Within r2SCAN, NaAgZnGeO4 (I-4, tetragonal) is found to have a cell volume per atom of 13.3 Å³ per atom.

Mg2C3 (C2/m, monoclinic) was studied in r2SCAN, where its cell volume per atom equals 10.8 Å³ per atom.

Within r2SCAN+rVV10, Rh5Bi8 (P-1, triclinic) is found to have a cell volume per atom of 23.5 Å³ per atom.

Within LDA, Rh5Cd2SiB2 (P4/mbm, tetragonal) is found to have a cell volume per atom of 12.4 Å³ per atom.

Within r2SCAN, FeNiAl2 (Fm-3m, cubic) is found to have a cell volume per atom of 11.8 Å³ per atom.

Within r2SCAN+rVV10, Sr5Ag2Bi5 (C2/m) is found to have a cell volume per atom of 32.8 Å³ per atom.

Within r2SCAN+rVV10, IrSiTe (C2/c, monoclinic) is found to have a cell volume per atom of 19.3 Å³ per atom.

Within r2SCAN, Sr5(PO4)3Cl (P63/m, hexagonal) is found to have a cell volume per atom of 14.5 Å³ per atom. When it is measured, the volume is 14.44 Å³/atom (diffraction).

Ba7Ca8Zn(O2)16 (P1) was studied in PBE0, where its cell volume per atom equals 14.6 Å³ per atom.

Within r2SCAN, FeCo4 (I4/m, tetragonal) is found to have a cell volume per atom of 11.1 Å³ per atom.

Nd3Fe5O12 garnet was studied in r2SCAN+U, where its cell volume per atom equals 12.6 Å³ per atom. Experiment gives it a volume of 12.54 Å³/atom (298 K, diffraction).

Ba3GeTe5 (I4/mcm, tetragonal) was studied in r2SCAN+rVV10, where its cell volume per atom equals 36.9 Å³ per atom.

LaTiSbO6 (P312) was studied in HSE06, where its cell volume per atom equals 13.5 Å³ per atom.

BaCuSi (Immm, orthorhombic) was studied in r2SCAN, where its cell volume per atom equals 26.7 Å³ per atom.

Within HSEsol, Tl2TiO3 (P-1, triclinic) is found to have a cell volume per atom of 18.7 Å³ per atom.

Within r2SCAN, Ta3O7Br (Cmcm, orthorhombic) is found to have a cell volume per atom of 15.3 Å³ per atom.

Rb2Ti3InBi4 (R-3m, rhombohedral) was studied in r2SCAN+rVV10, where its cell volume per atom equals 30.4 Å³ per atom.

Within r2SCAN, ScInTe2 (R-3m, rhombohedral) is found to have a cell volume per atom of 30.8 Å³ per atom.

Ca2FeScO5 (Pmc21, orthorhombic) was studied in r2SCAN+U, where its cell volume per atom equals 13.5 Å³ per atom.

LiTi2Ir (P4/nmm, tetragonal) was studied in PBEsol, where its cell volume per atom equals 16.2 Å³ per atom.

Within r2SCAN+rVV10, NaAl7Ge (P4/nmm, tetragonal) is found to have a cell volume per atom of 17.5 Å³ per atom.

CsYAl4CTe6 (F-43m) was studied in r2SCAN+rVV10, where its cell volume per atom equals 29.8 Å³ per atom.

Within r2SCAN, CsSnF3 (R3m, rhombohedral) is found to have a cell volume per atom of 22.8 Å³ per atom. As measured, CsSnF3 (P21/c) has a volume of 22.72 Å³/atom (296 K, diffraction).

Within r2SCAN, WRu3 (P-6m2) is found to have a cell volume per atom of 14.1 Å³ per atom.